crystal; space group; case; method; remark; atomic volume [A^3/atom]; experimental value
LiNbO3-type ZnTiO3; R3c; -; DFT-PBEsol; -; 10; -
IrSc3O6; R-3; (0001) plane strained biaxially by -1%; DFT-PBEsol; -; 11; -
AlAuNi2; P4/mmm; -; DFT (LDA); -; 12; -
CuPd6Nb; Amm2; -; DFT-PBEsol; -; 14; -
MnCs2Cl5Br; I4mm; FM configuration; BLYP; -; 36; -
oxygen difluoride (OF2); Pnma; -; r2SCAN+D3(BJ); doubtful; 13; -
In2B2PAs3; Cm; -; PET-OMAD-S (machine-learned potential); -; 19; -
Al2CuAgSe4; I-42m; -; DFT-HSE06; -; 23; -
MnP-type molybdenum monoarsenide; -; (001) plane strained biaxially by +2%; CHGNet 0.3.0 (machine-learned potential); -; 17; -
Cu4Au3Si; P4/mmm; under an applied pressure of 9 GPa; PET-OMAD-S (machine-learned potential); -; 13; -
Mg2K3F7; I4/mmm; (001) plane strained biaxially by -1%; DFT-r2SCAN; -; 14; -
In2Cd4Ca3; C2/m; -; DFT-r2SCAN; -; 26; -
AlGaPt2Sr; I-4m2; -; DFT-r2SCAN; -; 20; -
Al6Cu2CoIr; P3m1; -; DFT-PBEsol; -; 15; -
VPO5; P4/nmm; -; SevenNet-0+D3(BJ) (machine-learned potential); -; 12; VPO5 (Pnma): volume = 11.87 Å³/atom (diffraction)
AlCrLu2O6; P4/mmm; -; CHGNet 0.3.0 (machine-learned potential); not the ground state; 11; -